{"formula": "keatite (SiO2)", "xc": "PBE0", "calculated direct gap E_g^dir [eV]": 8.33, "crystal density [g/cm^3]": 2.34, "ΔE vs. competing phases [meV atom⁻¹]": 10, "experimental value": "SiO2 (P42/mnm): optical gap 8.75 eV (single crystal, 290 K, optical absorption threshold); SiO2 (tridymite, orthorhombic): density 2.27 g/cm³"}
{"formula": "Pb7SnTe8", "sg": "Fm-3m", "xc": "r²SCAN+rVV10", "G-modulus [GPa]": 28, "elastic modulus [GPa]": 70}
{"formula": "CuCoInO4", "sg": "P4122", "xc": "r²SCAN+U", "net magnetic moment μ [μB per atom]": 0.00}
{"formula": "Cs2CuNbS4", "sg": "Imm2, no. 44", "xc": "r²SCAN", "volume [Å^3/atom]": 31.1}
{"formula": "Sc2MnAlBi", "sg": "Cmcm, no. 63", "xc": "r²SCAN+rVV10", "heat of formation [eV/atom]": -0.53}
{"formula": "La2Pd2S5", "sg": "Amm2, no. 38", "xc": "r²SCAN+rVV10", "crystal density [g/cm^3]": 5.41, "ΔE vs. competing phases [meV atom⁻¹]": 50, "crystal binding energy relative to isolated atoms [eV/atom]": 5.21}
{"formula": "HP3-SiS2(110)", "xc": "r²SCAN", "E_surf [J m⁻²]": 0.67}
{"formula": "TiAlB4", "sg": "Immm, no. 71", "xc": "r²SCAN", "G-modulus [GPa]": 192, "elastic modulus [GPa]": 449}
{"formula": "TlSbSeS", "sg": "P21/m", "xc": "vdW-DF-cx", "net magnetic moment μ [μB per atom]": 0.00}
{"formula": "Cu3SF", "sg": "P213, no. 198", "xc": "r²SCAN+rVV10", "net magnetic moment μ [μB per atom]": 0.00}
{"formula": "CaNi3Se4", "sg": "P2/m", "xc": "r²SCAN", "calculated VBM–CBM gap [eV]": 0.19}
{"formula": "ZrCo4Rh5", "sg": "P4/m, no. 83", "case": "double counting: fixed, bands: r2scan, kelvin: 600", "xc": "r²SCAN+DMFT at 600 K with a fixed double counting, paramagnetic", "band gap of the paramagnetic state from DMFT [eV]": 0.0, "maximum persistent local magnetic moment along one axis in the paramagnetic state (DMFT) [Bohr magnetons]": 0.85, "largest DMFT instantaneous local moment m_inst along the spin quantisation axis [Bohr magnetons]": 1.66}
{"formula": "Ca5ZnO6", "sg": "C2/m, no. 12", "xc": "AFQMC on cohesion (with the RPA's size correction)", "AFQMC cohesive energy [eV/atom]": 5.16, "relative correlation contribution to the cohesive energy [%]": 34}
{"formula": "GdIBr(11-28)", "sg": "P63mc, no. 186", "xc": "r²SCAN+rVV10", "E_surf [J m⁻²]": 0.47}
{"formula": "Cu2MoO3", "sg": "C2/m", "xc": "r²SCAN", "crystal density [g/cm^3]": 6.47, "ΔE vs. competing phases [meV atom⁻¹]": 242, "crystal binding energy relative to isolated atoms [eV/atom]": 4.80, "N(E_F) [per eV per atom]": 0.11}
{"formula": "Na3AgCd2Bi2O", "sg": "Immm, no. 71", "xc": "r²SCAN", "incompressibility [GPa]": 34}
{"formula": "HoCrCoSi2", "sg": "P4/nmm, no. 129", "xc": "r²SCAN", "heat of formation [eV/atom]": -0.66}
{"formula": "In3O4", "sg": "C2/c, no. 15", "xc": "r²SCAN", "volume [Å^3/atom]": 13.6}
{"formula": "VRh", "sg": "Pm-3m", "case": "(211) surface", "xc": "r²SCAN", "remark": "perhaps lowered by a distortion", "E_surf [J m⁻²]": 2.12}
{"formula": "MnPd4H(010)", "sg": "C222, no. 21", "xc": "r²SCAN", "E_surf [J m⁻²]": 1.09}
{"formula": "Ba2ThZr4N8", "sg": "R-3m", "xc": "r²SCAN", "net magnetic moment μ [μB per atom]": 0.00}
{"formula": "ScHf5Nb2Mn8Fe3", "sg": "P-6m2, no. 187", "xc": "r²SCAN", "incompressibility [GPa]": 104}
{"formula": "SrSc2SiO6", "sg": "P21/c, no. 14", "xc": "r²SCAN", "volume [Å^3/atom]": 13.2}
{"formula": "MnTiTe2", "sg": "Pnnm, no. 58", "xc": "r²SCAN+rVV10", "net magnetic moment μ [μB per atom]": 0.00}